Q: What does DFT (r2SCAN) give for BaGe₄Li₁₂ (Im3̄, no. 204) (remark: the magnetic order is undecided)?
A: The largest site-resolved magnetic moment is 0.09 μB, the volume magnetization μ_0M is 0.03 T, the magnitude of the spin polarization at the Fermi level is 39 % and the energy advantage of parallel spin alignment over the best alternative arrangement is 3 meV per magnetic atom.

Q: What does r2SCAN+rVV10 give for ThOs (Pm-3m)?
A: The largest site-resolved magnetic moment is 0.35 μB, the volume magnetization μ_0M is 0.00 T, the magnitude of the spin polarization at the Fermi level is 0.0 % and the energy advantage of parallel spin alignment over the best alternative arrangement is -15.1 meV per magnetic atom.

Task: estimate the DFT (r2SCAN) result for AgGeYb (P6̄2m, no. 189) (remark: the magnetic order is undecided).
Answer: largest site-resolved magnetic moment 0.36 μB, volume magnetization μ_0M 0.08 T, magnitude of the spin polarization at the Fermi level 71 % and energy advantage of parallel spin alignment over the best alternative arrangement 1 meV per magnetic atom
Experiment gives it an ordered moment of 1.62 μB (for Yb, neutron diffraction).

Task: estimate the DFT (r2SCAN) result for CrKSe₂ (R3̄m, no. 166) (remark: the magnetic order is undecided).
Answer: largest site-resolved magnetic moment 3.01 μB, volume magnetization μ_0M 0.37 T and energy advantage of parallel spin alignment over the best alternative arrangement 0.0 meV per magnetic atom
Measurements on it find a saturation moment per atom of 0.6825 μB (in a saturating field, 2 K, vibrating-sample magnetometry).

Task: estimate the DFT (r2SCAN) result for AsBaFMn (P4/nmm, no. 129).
Answer: largest site-resolved magnetic moment 4.02 μB, volume magnetization μ_0M 0.00 T and energy advantage of parallel spin alignment over the best alternative arrangement -422 meV per magnetic atom
In the lab, AsBaFMn (P4/nmm) shows an ordered moment of 3.65 μB (tetragonal ZrCuSiAs-type, for Mn, 4 K, neutron powder diffraction).

Task: estimate the DFT (r2SCAN) result for Ti2TaAgCd (Fmm2) (remark: the magnetic order is undecided).
Answer: largest site-resolved magnetic moment 0.53 μB, volume magnetization μ_0M 0.01 T, magnitude of the spin polarization at the Fermi level 1 % and energy advantage of parallel spin alignment over the best alternative arrangement -4 meV per magnetic atom

Q: What does DFT (r2SCAN) give for Ni₅Te₄ (Pmm2, no. 25)?
A: The largest site-resolved magnetic moment is 0.51 μB, the volume magnetization μ_0M is 0.00 T, the magnitude of the spin polarization at the Fermi level is 0.0 % and the energy advantage of parallel spin alignment over the best alternative arrangement is -6 meV per magnetic atom.

Task: estimate the DFT (r2SCAN) result for RuSi₂Y₂ (C2/m, no. 12).
Answer: largest site-resolved magnetic moment 0.09 μB, volume magnetization μ_0M 0.03 T, magnitude of the spin polarization at the Fermi level 45 % and energy advantage of parallel spin alignment over the best alternative arrangement 6 meV per magnetic atom

Task: estimate the DFT (r2SCAN) result for HfMoSi (P6̄2m, no. 189).
Answer: largest site-resolved magnetic moment 0.39 μB, volume magnetization μ_0M 0.14 T, magnitude of the spin polarization at the Fermi level 29 % and energy advantage of parallel spin alignment over the best alternative arrangement 7 meV per magnetic atom

Q: What does DFT (r2SCAN) give for CaRu₂ (Fd3̄m, no. 227)?
A: The largest site-resolved magnetic moment is 0.98 μB, the volume magnetization μ_0M is 0.41 T, the magnitude of the spin polarization at the Fermi level is 8 % and the energy advantage of parallel spin alignment over the best alternative arrangement is 50 meV per magnetic atom.

Task: estimate the DFT (r2SCAN) result for Ir2FeGa (Fm-3m).
Answer: largest site-resolved magnetic moment 3.40 μB, volume magnetization μ_0M 0.97 T, magnitude of the spin polarization at the Fermi level 69 % and energy advantage of parallel spin alignment over the best alternative arrangement 32 meV per magnetic atom

Task: estimate the DFT (r2SCAN) result for C₂Mg₃O₄Ti₅ (R3m, no. 160) (remark: the magnetic order is undecided).
Answer: largest site-resolved magnetic moment 0.20 μB, volume magnetization μ_0M 0.04 T, magnitude of the spin polarization at the Fermi level 0.0 % and energy advantage of parallel spin alignment over the best alternative arrangement 0.0 meV per magnetic atom